Calculations on MgCdZnSe3 (P63mc) (at 3 GPa) with PBEsol+U yield an electron effective mass m* of 0.12 m₀.
Calculations on SrLi2K2P2 (R-3m) with MACE-MPA-0 (machine-learned potential) yield an average volume per atom of 31 Å3/atom.
With PBEsol, we obtain for Bi8O8Te3S (P4/mmm) a formation energy per atom of -1.0 eV/atom.
With PBEsol, we obtain for C15 Ni2Pu an average volume per atom of 14 Å3/atom. Experimentally, it has a volume of 15.29 Å³/atom (diffraction).
With MACE-MPA-0 (machine-learned potential), we obtain for TaMoRuCo4Rh (Amm2) (+1.5% uniaxial strain along [100]) an E_strained − E_unstrained of 3.078 meV/atom and a uniaxial stress σ (positive in tension) of 5.067 GPa.
Calculations on ordered Mg0.8Hg0.2Se (I4/mmm) with PET-OMat-S (machine-learned potential) yield a shear modulus (VRH average) of 32.40 GPa, an aggregate Young's modulus Y (VRH) of 81.68 GPa, a C11 of 113.2 GPa, a C12 of 37.59 GPa, a C13 of 34.33 GPa and a C33 of 80.23 GPa.
With BLYP, we obtain for AgNb8 (I4/mmm) a calculated E_g of 0.0 eV.
With HSE06, we obtain for Co2Y4Mg3 (P2/m) (+1.5% strain along [100], no Poisson relaxation) a N(E) within ~0.2 eV of E_F of 0.560 states/eV per atom.